r²SCAN gives cesium silver oxide (CsAgO) (I4/mmm) a lattice parameter a of 10.25 Å and a c lattice constant of 6.196 Å. As measured, CsAgO (I4/mmm) has a = 10.243, c = 6.168 Å (diffraction).
r²SCAN predicts that Ir substituting for Rh in TiRhAl5 (P4/mmm) (1 in 4) has a lattice parameter a of 4.125 Å, a c lattice constant of 6.587 Å, a doped-site bond distance d_avg, averaged over the 8 nearest neighbours of 2.493 Å and a volume change per atom of 0.256 %.
r²SCAN gives tantalum niobium carbide (Ta4Nb3C7) (R-3m) a lattice parameter a of 3.161 Å and a c lattice constant of 54.23 Å.
HSE06 predicts that Te incorporated on the I sublattice (site 2 of 2) in potassium scandium thallium iodide (K2ScTlI6) (R3) (1 in every 24 substituted) has a lattice parameter a of 8.538 Å, a c lattice constant of 21.94 Å, a mean shortest interatomic distance from the doping site of 2.870 Å and a volume change per atom of 0.010 %.
r²SCAN gives Ga incorporated on the B sublattice in Al2BAs3 (I-4m2) (1 in every 5 substituted) a lattice parameter a of 3.823 Å, a c lattice constant of 16.62 Å, a doped-site bond distance d_avg, averaged over the 4 nearest neighbours of 2.511 Å and a volume change per atom of 2.781 %.
r²SCAN+D3(BJ) gives W2Mo3S4Se6 (Cm) a lattice parameter a of 12.96 Å, a b of 3.250 Å and a c lattice constant of 14.60 Å.
r²SCAN gives NiAs-type NbS (P6_3/mmc) a lattice parameter a of 3.298 Å and a c lattice constant of 6.629 Å. Experiment gives it a = 3.32, c = 6.46 Å (NiAs type, 298 K).
HSE06 gives ordered Cd0.5Zn0.5Se (Pmn2_1) a lattice parameter a of 4.166 Å, a b of 7.306 Å, a c lattice constant of 6.812 Å, a crystallographic density D_x of 5.377 g/cm3, a ⟨d_NN⟩ of 2.513 Å and a shortest nearest-neighbor distance of 2.462 Å.
HSE06 predicts that N incorporated on the O sublattice (4-fold site) in KAgCO3 (Ibca) (1 in every 12 substituted) has a lattice parameter a of 5.955 Å, a b of 6.121 Å, a c lattice constant of 20.30 Å, a mean shortest interatomic distance from the doping site of 1.330 Å and a volume change per atom of 1.573 %.
r²SCAN predicts that lutetium iron silicide (LuFe2Si2) (I4/mmm) has a lattice parameter a of 3.906 Å and a c lattice constant of 9.314 Å. As measured, it has a = 3.875, c = 9.869 Å (powder X-ray diffraction).
PBEsol predicts that Ru incorporated on the Co sublattice in Fe-Co-Al compound Fe3Co4Al (P4/mmm) (1 in every 16 substituted) has a lattice parameter a of 3.985 Å, a c lattice constant of 5.646 Å, a doped-site bond distance d_avg, averaged over the 14 nearest neighbours of 2.630 Å and a volume change per atom of 1.155 %.
rVV10 gives TiPt4Se5Te5 (P3m1) a lattice parameter a of 3.945 Å and a c lattice constant of 27.45 Å.
r²SCAN gives tungsten boride (W2B) (I4/mcm) a lattice parameter a of 5.565 Å and a c lattice constant of 4.766 Å. As measured, it has a = 5.564, c = 4.74 Å (tabulated value quoted from Samsonov et al.).
HSE06 predicts that B-Nb2O5 (C2/c) has a lattice parameter a of 12.74 Å, a b of 4.890 Å and a c lattice constant of 5.577 Å. Experimentally, it has a = 12.73 Å (crystal structure determination, on the paper's own axes).
r²SCAN gives Hg incorporated on the Ga sublattice in Hf-Ti-Ga compound HfTi2Ga2 (P4/mbm) (dopant: Hg, 12.5%) (remark: doubtful: the cells may differ in a second way, such as a distortion that only some of them made, so their differences needn't come from the stated change) a lattice parameter a of 7.296 Å, a c lattice constant of 3.264 Å, a doped-site bond distance d_avg, averaged over the 11 nearest neighbours of 2.907 Å and a volume change per atom of 1.726 %.
r²SCAN predicts that Mg6Sn5Bi (C2/m) has a lattice parameter a of 9.644 Å, a b of 14.62 Å and a c lattice constant of 4.652 Å.